Calculated properties

- BaAgAuSe2 [Cmme]: LDA (remark: doubtful: it includes the strain energy of another functional's geometry) enthalpy of formation -0.8 eV per atom
- YAgSe₂ [#12]: PBEsol enthalpy of formation -1.2 eV per atom
- ZrPt₂Cu [#139], at the lattice parameters of TiPt₂Cu: LDA electronic DOS in a window of about ±0.2 eV centered on the Fermi energy 0.348 states/eV per atom, mean Fermi speed 5.956 10⁵ m/s
- CrMoSi4C6 [P3m1]: LDA calculated energy band gap 0.0 eV
- half-Heusler TaRuSb, uniaxial [001] strain of +1.2%: PBEsol calculated lowest direct band-gap energy E_dir 1.795 eV
- Sn2ZrS3Te3 [P3m1]: r²SCAN-L electronic DOS in a window of about ±0.2 eV centered on the Fermi energy 0.214 states/eV per atom
- SrCaMg4In2Sn2 [Amm2]: r2SCAN atomic volume 27 Å3/atom
- LiAlGe [#216]: PBEsol atomic volume 18 Å3/atom; vs measured: volume 17.81 Å³/atom (293 K, diffraction)
- KAgC₂ [#123], ε_biax = -1.5% in the (110) plane: HISS (remark: without LO-TO splitting) highest-frequency Γ mode without LO–TO splitting 2152 cm^-1; vs measured: unstrained KAgC2 (P4/mmm): highest zone-centre phonon 1963 cm⁻¹ (Raman)
- YIn₂GaN₄ [#156], at the lattice parameters of ScIn₂GaN₄: rev-vdW-DF2 calculated energy band gap 0.8 eV
- Bi₄O₄TeS [#65]: OFR2 directional harmonic mean hole mass ⟨1/mh*⟩⁻¹ 0.491 m_e
- ZnCd₃S₄ [#221]: PBEsol (remark: doubtful) electronic DOS in a window of about ±0.4 eV centered on the Fermi energy 0.233 states/eV per atom